DFT results

According to r2SCAN, a (010)-oriented surface of Na2MgSiO4 (space group Pc) has an ionisation energy of 5.10 eV.

In experiments on Al2O3 (R-3c), the density is 3.99 g/cm³ (corundum, ruby) and the cohesive energy is 3052 kJ/mol (α, 0 K, from formation enthalpies). At the r2SCAN+rVV10 level, alpha-Al2O3 (space group R-3c) shows a mass density of 4.00 g/cm3, an energy relative to the most stable decomposition products of -320 meV atom⁻¹ and a cohesive energy of the solid of 6.58 eV atom⁻¹.

At the r2SCAN level, interstitial Cu in Sc3TiN4 (space group Cmmm) shows a binding energy of a single interstitial Cu atom of -5.42 eV, a ΔV on adding one Cu atom of 19.2 Å³ and a change in total magnetization of the cell upon insertion of one Cu atom of 0.00 μB.

At the r2SCAN level, Hg2CdZnS4 (space group I-42m) shows a minimum site-exchange energy of two unlike atoms of -0.01 eV.

Experimentally, Cu2ZnSiS4 (wurtz-stannite, Pmn21) has a smallest direct gap of 3.32 eV (300 K). At the HSE06 level, Cu2ZnSiS4 (space group Pc) shows a computed smallest direct band-gap energy Eg,dir of 3.11 eV.

At the r2SCAN+U level, Tb2CrSbO7 (space group Imma) shows a bulk modulus of 196 GPa.

At the r2SCAN+rVV10 level, a (100)-oriented surface of cadmium thiogallate (CdGa2S4) (remark: about 0.5 eV less on a face of like energy) shows a semi-local DFT electron affinity (EA) of 4.75 eV and a depth of the valence band maximum below the vacuum level in semilocal DFT of 7.50 eV.

According to r2SCAN, the (103) surface of AcPd2Al5 (space group Immm) has a work function Φ of 3.93 eV.

According to r2SCAN+U, the neutral point defect V_O in Zn2Fe3CrO8 (space group R-3m) has a vacancy-induced change in total magnetic moment of -2 μB.

At the r2SCAN level, CuMgInTe3 (space group Cm) shows a formation energy of -0.57 eV atom⁻¹.

Experimentally, NbN (hexagonal epsilon-NbN, P63/mmc) has a bulk modulus of 360 GPa (powder, synchrotron XRD in diamond-anvil cell). At the r2SCAN level, WC-type NbN (space group P-6m2) shows a bulk modulus of 332 GPa.

According to a fit to the RPA's screening (on r2SCAN's bands), Cd2Ge2AsP3 (space group C2) has a screening wavenumber of 1.21 Å⁻¹.